DFT results

| Compound | Space group | experimental value | Method | Remark | Result |
|---|---|---|---|---|---|
| gamma′-GaSe | R3̄m, No. 166 | - | rVV10 | doubtful: it relaxed to a cell whose proportions differ from the given one's by over 8% | VRH shear modulus G 17.01 GPa; E_VRH 43.22 GPa; VRH Poisson's ratio 0.270 |
| HfTi₄C₂N₃ | C2/m, No. 12 | - | PET-OMAD-S (machine-learned potential) | - | VRH shear modulus G 176.2 GPa; E_VRH 428.0 GPa; VRH Poisson's ratio 0.214; speed of sound (longitudinal, polycrystalline) 8.187 km s⁻¹; polycrystalline transverse sound velocity 4.938 km s⁻¹; Debye characteristic temperature from elastic data 754.0 K |
| HfZr3VN5 | I4mm | - | MACE-MPA-0 (machine-learned potential) | not the ground state | VRH shear modulus G 118.1 GPa; E_VRH 306.1 GPa; second-order elastic constant C11 412.8 GPa; second-order elastic constant C12 195.2 GPa; second-order elastic constant C13 149.0 GPa; second-order elastic constant C33 439.5 GPa |
| BaEuTi₂O₅ | I4mm, No. 107 | - | MACE-MPA-0 (machine-learned potential) | - | VRH shear modulus G 64.98 GPa; E_VRH 165.7 GPa; ω_max(Γ) of the simulation cell 551.7 cm^-1; alloy formation enthalpy from the P4/mmm parent compounds Ba₂Ti₂O₅ and Eu₂Ti₂O₅ 22.55 meV/atom; VRH Poisson's ratio 0.275; speed of sound (longitudinal, polycrystalline) 5.866 km s⁻¹ |
| Hf2ZnSi | P21/m | - | PET-MAD-S 1.6 (machine-learned potential) | - | VRH shear modulus G 71.57 GPa; E_VRH 180.4 GPa; VRH Poisson's ratio 0.260; speed of sound (longitudinal, polycrystalline) 4.560 km s⁻¹; polycrystalline transverse sound velocity 2.595 km s⁻¹; Debye characteristic temperature from elastic data 330.2 K |
| Cs₅CuSb₂ | R3̄m, No. 166 | - | MACE-MPA-0+D3(BJ) (machine-learned potential) | - | VRH shear modulus G 5.27 GPa; E_VRH 14.15 GPa; second-order elastic constant C11 26.28 GPa; second-order elastic constant C12 9.24 GPa; second-order elastic constant C13 6.54 GPa; second-order elastic constant C33 38.74 GPa |
| BaLaO₂I | I4mm, No. 107 | - | GGA-PBEsol | - | VRH shear modulus G 19.13 GPa; E_VRH 49.18 GPa; second-order elastic constant C11 94.39 GPa; second-order elastic constant C12 29.69 GPa; second-order elastic constant C13 19.90 GPa; second-order elastic constant C33 43.88 GPa |
| TlCrVI6 | P312 | - | MACE-MPA-0 (machine-learned potential) | - | VRH shear modulus G 7.01 GPa; E_VRH 17.97 GPa; second-order elastic constant C11 31.55 GPa; second-order elastic constant C12 11.83 GPa; second-order elastic constant C13 9.50 GPa; second-order elastic constant C33 12.94 GPa |
| L10 TaIr | - | - | PET-OMat-S (machine-learned potential) | - | VRH shear modulus G 99.83 GPa; E_VRH 265.6 GPa; second-order elastic constant C11 408.1 GPa; second-order elastic constant C12 171.7 GPa; second-order elastic constant C13 187.6 GPa; second-order elastic constant C33 441.2 GPa |
| Ta₃Ag₂ | I4/mmm, No. 139 | - | EAM (force field) | doubtful: it relaxed to a cell whose proportions differ from the given one's by over 8% | VRH shear modulus G 46.28 GPa; E_VRH 125.0 GPa; second-order elastic constant C11 173.9 GPa; second-order elastic constant C12 120.4 GPa; second-order elastic constant C13 124.9 GPa; second-order elastic constant C33 163.4 GPa |
| Sc5AuCu4 | P4/mmm | - | PET-OMAD-S (machine-learned potential) | - | VRH shear modulus G 41.20 GPa; E_VRH 107.8 GPa; second-order elastic constant C11 129.9 GPa; second-order elastic constant C12 74.58 GPa; second-order elastic constant C13 76.35 GPa; second-order elastic constant C33 130.0 GPa |
| TaPtSi | P2₁/m, No. 11 | TaPtSi (Pnma): Debye temperature = 318 K (polycrystal, calorimetric, low-temperature specific heat) | MACE-MPA-0 (machine-learned potential) | - | VRH shear modulus G 54.75 GPa; E_VRH 148.2 GPa; VRH Poisson's ratio 0.354; speed of sound (longitudinal, polycrystalline) 4.124 km s⁻¹; polycrystalline transverse sound velocity 1.961 km s⁻¹; Debye characteristic temperature from elastic data 262.2 K |
| Sc₈ZnCuSe₂S₄ | C2/m, No. 12 | - | MACE-MPA-0 (machine-learned potential) | - | VRH shear modulus G 47.60 GPa; E_VRH 120.6 GPa; ω_max(Γ) of the simulation cell 301.6 cm^-1; alloy formation enthalpy from the P2/m parent compounds Sc₄CuSeS₂ and Sc₄ZnSeS₂ -1.237 meV/atom; VRH Poisson's ratio 0.267; speed of sound (longitudinal, polycrystalline) 5.907 km s⁻¹ |
| YBiO4 | P2/c | - | SevenNet-0+D3(BJ) (machine-learned potential) | - | VRH shear modulus G 48.58 GPa; E_VRH 127.2 GPa; VRH Poisson's ratio 0.309; speed of sound (longitudinal, polycrystalline) 4.858 km s⁻¹; polycrystalline transverse sound velocity 2.555 km s⁻¹; Debye characteristic temperature from elastic data 357.6 K |
| La₂Ni₃Ge | P6̄m2, No. 187 | - | PET-OMat-S (machine-learned potential) | - | VRH shear modulus G 28.31 GPa; E_VRH 76.70 GPa; second-order elastic constant C11 137.9 GPa; second-order elastic constant C12 89.31 GPa; second-order elastic constant C13 56.72 GPa; second-order elastic constant C33 120.0 GPa |
| CdPSe₂S | C2/m, No. 12 | - | PET-OMat-S+D3(BJ) (machine-learned potential) | - | VRH shear modulus G 12.92 GPa; E_VRH 33.27 GPa; VRH Poisson's ratio 0.288 |